Calculated properties

BAs in P6_3/mmc by r2SCAN meta-GGA -> E_f 1.04 eV/atom
RbTaO3 in Amm2, constrained to the KTaO3 lattice by DFT (PBE) -> average Rb-site bond length (12 nearest neighbors) 2.851 Å
Cd3ZnTe2Se2 in Amm2 by GLLB-SC -> hole conductivity effective mass (directional harmonic mean) 0.205 m0
ZnGeO3 in R3c, constrained to the ZnSnO3 lattice by HSE06@PBE -> calculated band gap Eg 1.79 eV
NbWS4, freestanding sheet, under an in-plane biaxial strain of +0.8% by DFT (PBEsol) (remark: without LO-TO splitting) -> highest optical phonon frequency at Γ 394 cm⁻¹
NaAuO2 in P-3m1 by DFT (PBE) (remark: doubtful: it includes the strain energy of another functional's geometry) -> E_f -0.38 eV/atom
TaV2MoSe6 in R3 by DFT (PBE) (remark: doubtful) -> unit-cell edge length a 6.337 Å, unit-cell edge length c 17.61 Å, density ρ 6.937 g/cm³, avg. NN distance rNN 2.550 Å, minimum first-shell distance around V 2.533 Å, distance from vanadium to the furthest atom in its first coordination sphere 2.896 Å
antifluorite Li2S in Fm-3m by GW (G0W0 from LDA) -> calculated direct band gap 6.002 eV
ceria (CeO2) in Fm-3m, +1.5% uniaxial strain along [111] by PW91 -> calculated band gap Eg 1.85 eV [experiment: unstrained CeO2 (fluorite, Fm-3m): band gap = 3.23 eV (diffuse reflectance)]
PtTe2 in P-3m1 by rev-vdW-DF2 -> min. optical phonon freq. at Γ (imag. as negative) 107.1 cm⁻¹
Pb2ZrTiO6 in Pmm2 by r2SCAN meta-GGA -> volume 13.8 A^3/atom
MgI2 in R-3m, +3% (0001) biaxial strain, out-of-plane dimension fixed by PBE+D3(BJ) -> min. optical phonon freq. at Γ (imag. as negative) 62.04 cm⁻¹
HfZr2GeO8 in Amm2 by r2SCAN meta-GGA -> average electron effective mass 0.64 m0
Hf2TaS5Se in Cm, -1.5% biaxial strain in the (001) plane by PBE+D3(BJ) -> calculated band gap Eg 0.00 eV
MnP-type FeP in Pnma by vdW-DF-cx -> total magnetic moment per atom 0.00 μB per atom
hexagonal diamond Si in P63/mmc, -0.75% biaxial strain in the (0001) plane by revPBE -> min. optical phonon freq. at Γ (imag. as negative) 108.3 cm⁻¹
MoAs2 in C2/m by r2SCAN meta-GGA -> density of states within about 0.2 eV of the Fermi energy 0.324 states/eV per atom
TiCu2Al in P4/mmm by MACE-MPA-0 (machine-learned potential) (remark: doubtful: it relaxed to a cell whose proportions differ from the given one's by over 8%) -> E_f -0.19 eV/atom
Fe2CoAl in P4/mmm by r2SCAN meta-GGA -> density of states within about 0.2 eV of the Fermi energy 0.813 states/eV per atom, average Fermi velocity 2.897 10⁵ m/s, spin polarization P close to the Fermi level -64.12 %, max. atomic spin moment ms 2.441 Bohr magnetons
Al3AgSn in Cm, 2.5 GPa by DFT (PBEsol) -> volume 18.0 A^3/atom
HfNbZr2O8 in I-42m by DFT (PBEsol) (remark: doubtful) -> density of states within about 0.4 eV of the Fermi energy 0.337 states/eV per atom
L11 NiCu, (0001) in-plane biaxial strain of +1% by DFT (PBEsol) (remark: doubtful) -> total magnetic moment per atom 0.05 μB per atom
KFeTe2 in C2/c, +3% biaxial strain in the (010) plane by DFT (PBEsol) -> total magnetic moment per atom 0.00 μB per atom
VSnS4 in Cmmm, 1 GPa by AM05 -> volume 20.4 A^3/atom
HfGeO4 in P-421m by DFT (PBEsol) -> hole conductivity effective mass (directional harmonic mean) 1.873 m0
Cd2ZnS3 in Imm2, at 1.5 GPa by HSE06@PBE -> calculated direct band gap 2.237 eV
B1 LiCl by DFT (PBEsol) -> volume 16.2 A^3/atom [experiment: volume = 17.00 Å³/atom (diffraction)]
β-Si3N4, (0001) in-plane biaxial strain of -2% by DFT (PBEsol) -> calculated band gap Eg 3.80 eV [experiment: unstrained Si3N4 (amorphous): band gap = 5.0 eV (stoichiometric)]
HfTi3O8 in Cm by GFN1-xTB (tight binding) -> average electron effective mass 2.10 m0
Cu4Ag2GaSn in Amm2 by r2SCAN meta-GGA -> distance from silver to the furthest atom in its first coordination sphere 3.135 Å
La3FeAl2O9 in P4/mmm, (001) in-plane biaxial strain of +1.6% by DFT (PBEsol) -> total magnetic moment per atom 0.16 μB per atom
NbVSe4 in Cmmm by DFT-LDA (remark: not the ground state; doubtful: it includes the strain energy of another functional's geometry) -> E_f -0.60 eV/atom